First-principles data

Ni3Al8 in C2/m, neutral Al vacancy (site 4 of 4), 33-atom cell by DFT (LDA) => density of electronic states g(E) within roughly 0.4 eV on either side of the Fermi level 0.477 states/eV per atom
CuIrNi6 in P4/mmm, Pt(Ni) center (next to 4 Ir and 8 Ni), 1 in 24 by BEEF-vdW => density of electronic states g(E) within roughly 0.4 eV on either side of the Fermi level 1.365 states/eV per atom, spin polarization near the Fermi level -30.67 %, largest atomic spin magnetic moment 0.678 μ_B
ordered In0.8Ga0.2As (11-20) in R3m, 6.4 Å film by DFT-HSE06 => electron affinity 4.31 eV
Ba2S in P4/nmm, Se(S) center, 1 in 8 by r²SCAN+SOC => density of electronic states g(E) within roughly 0.4 eV on either side of the Fermi level 0.764 states/eV per atom
CuGaSi2Sr (100) in I-4m2, 8.5 Å film by DFT-PBEsol => density of electronic states g(E) within roughly 0.2 eV on either side of the Fermi level 0.467 states/eV per atom
AlLiSe2 in I-42d by RS-DDH => calculated width of the largest electronic gap close to EF 4.338 eV, calculated E_gap (HOMO-LUMO) 4.338 eV; vs expt.: AlLiSe2 (Pna21): band gap 3.6 eV (powder, optical band gap)
AsAuSr in P63/mmc, neutral Vac(Sr) center, 24-atom cell, from the pure elements by DFT-HSE06 (remark: doubtful: it includes the strain energy of another functional's geometry) => E_f 3.58 eV
ordered Mg0.75Zn0.25O in P-43m, P(O) center, 1 in 16 by PBEsol+SOC => calculated width of the largest electronic gap close to EF 1.167 eV, calculated E_gap (HOMO-LUMO) 0.000 eV
Ru4ScZr5 (101) in P4/mmm, 12.7 Å film by DFT-r2SCAN => average nearest-neighbor distance 2.745 Å, slab thickness between the outermost nuclei 11.97 Å, separation of the closest pair of atoms 2.484 Å
Au3Cu2, (001) thin film, about 13 Å thick ({111} on the underlying tetragonal axes), with Zn for the outermost Au by DFT-r2SCAN => density of electronic states g(E) within roughly 0.2 eV on either side of the Fermi level 0.265 states/eV per atom
O3Pb2 (11-20) in R-3, 11.5 Å film by DFT-PBEsol => E_surf 0.62 J/m²
CdZnS2 in P-4m2, (100) surface, 9.8 Å film by DFT (LDA) => electron affinity 4.09 eV
I6Na2U in R-3 by r²SCAN+SOC => largest atomic spin magnetic moment 2.107 μ_B, max. abs. orbital moment on a single atom 1.191 μ_B
I3Tl (001) in Pnma, 9.6 Å film by DFT-r2SCAN => VBM depth below vacuum 6.44 eV
Al3CoNiRh (11-20) in P3m1, 4.1 Å film by DFT-HSE06 (remark: doubtful: it includes the strain energy of another functional's geometry) => E_surf 2.00 J/m²
HfTi3Mn2 in P4/mmm, (101) surface, 5.7 Å film by DFT-PBEsol (remark: doubtful) => density of electronic states g(E) within roughly 0.2 eV on either side of the Fermi level 1.106 states/eV per atom, spin polarization near the Fermi level -8.84 %, largest atomic spin magnetic moment 2.940 μ_B
Ca3Au3PSb2 in P-62m by PET-OMat-S (machine-learned potential) => ΔHf -0.72 eV/atom
Ag3NaTe4Ti in P-43m, Mg(Ag) center, 1 in 12 by SevenNet-l3i5 (machine-learned potential) => energy of substitution -1.12 eV
Mg5Zr4 in I4/mmm by DFT-PBEsol => elastic constant C33 77.20 GPa, elastic constant C44 55.00 GPa, ν (Hill average) 0.275, aggregate compressional wave velocity VP 5.007 km/s, transverse elastic wave velocity in the polycrystal 2.791 km/s, Debye temperature from elastic constants 329.3 K
AgAu2Ga2Sc in P-3m1 by r²SCAN+SOC (remark: doubtful: it includes the strain energy of another functional's geometry) => ΔHf -0.49 eV/atom
NbRb3SeTe3 in R3m, neutral Vac(Nb) center, 32-atom cell, from the pure elements by DFT-r2SCAN => E_f 3.37 eV
CuNa5O2Te in P4/mmm, As(Te) center, 1 in 4 by r²SCAN+D3(BJ) => total magnetic moment per cell 1 μ_B, largest atomic spin magnetic moment 0.505 μ_B
GaInO4Zn in R3m, Re(Ga) center, 1 in 4 by optB88-vdW => total magnetic moment per cell 3.906 μ_B
tetragonal K2NaNbO4 in I-4, substitutional Rb on the K site (site 2 of 2), 1 in 10 by DD-r²SCANH => calculated width of the largest electronic gap close to EF 7.931 eV, calculated E_gap (HOMO-LUMO) 7.931 eV